First-principles data

We ran PBEsol+DMFT at 600 K with a fixed double counting on cubic Laves phase W$_{2}$Hf and found that its magnetic-ion share of the DMFT DOS at the gap edge where that share is smaller (0 if gapless or if a wide band sets the gap) is 0.00 %.
We ran r2SCAN on the (100) surface plane of SnLa$_{3}$Si [Cmmm] and found that its surface energy σ is 0.90 J m-2.
When BiAlB$_{2}$O$_{6}$ [R$\bar{3}$] is calculated with r2SCAN, the magnetic moment per atom is 0.00 Bohr magnetons per atom.
We ran r2SCAN on modified spinel Mg$_{2}$SiO$_{4}$ and found that its bulk modulus K is 172 GPa. When it is measured, the bulk modulus is 174 GPa (Brillouin scattering).
When the (100) surface plane of double perovskite InNaRb$_{2}$F$_{6}$ is calculated with r2SCAN, the surface energy σ is 0.45 J m-2.
When MgTe$_{6}$O$_{13}$ [R$\bar{3}$] is calculated with diffusion Monte Carlo on cohesion (with LDA's fixed nodes, against r2SCAN), the cohesive energy correction ΔE$_{coh}$ from diffusion quantum Monte Carlo is -0.22 eV per atom.
We ran r2SCAN on the (110) surface plane of beta-Y$_{2}$Si$_{2}$O$_{7}$ [C2/m] and found that its surface energy σ is 1.12 J m-2.
When CuAg$_{2}$AsSe$_{4}$ [I$\bar{4}$] is calculated with PBEsol, the V/N is 23.6 Å3/atom.
We ran r2SCAN on SnGa$_{3}$Co$_{4}$ [R$\bar{3}$m] and found that its D$_{calc}$ is 9.29 g cm⁻³, its decomposition energy (negative if stable) is 96 meV/atom, its cohesive energy is 3.88 eV per atom and its Fermi-level density of states is 0.28 per eV per atom.
We ran r2SCAN on MnCoAl2 [P4/mmm] and found that its maximum on-site magnetic moment is 2.89 Bohr magnetons, its spontaneous magnetization is 0.60 T, its absolute value of the spin polarization at E$_{F}$ is 10 % and its energetic preference for ferromagnetism over the lowest-lying alternative ordering is 58 meV per magnetic atom.
When Ba$_{3}$P$_{2}$Se$_{8}$ [P2$_{1}$/c] is calculated with r2SCAN+rVV10, the modulus of rigidity (G) is 16 GPa and the E is 41 GPa.
When the (20$\bar{2}$1) surface plane of InPtNd [P$\bar{6}$2m] is calculated with r2SCAN, the surface energy σ is 1.14 J m-2.
When Mn5Co6Ge [Immm] is calculated with r2SCAN, the D$_{calc}$ is 8.45 g cm⁻³, the decomposition energy (negative if stable) is 46 meV/atom, the cohesive energy is 4.20 eV per atom and the Fermi-level density of states is 0.53 per eV per atom.
When CrMgO$_{4}$ [Cmcm] is calculated with r2SCAN, the calculated bandgap energy is 2.67 eV.
We ran HSE06 with spin-orbit coupling on Bi$_{2}$YLi$_{3}$ [P$\bar{3}$m1] and found that its calculated bandgap energy is 0.00 eV.
We ran HSE06 on Ga$_{2}$MgPbN$_{4}$ [I$\bar{4}$2m] and found that its calculated bandgap energy is 1.59 eV.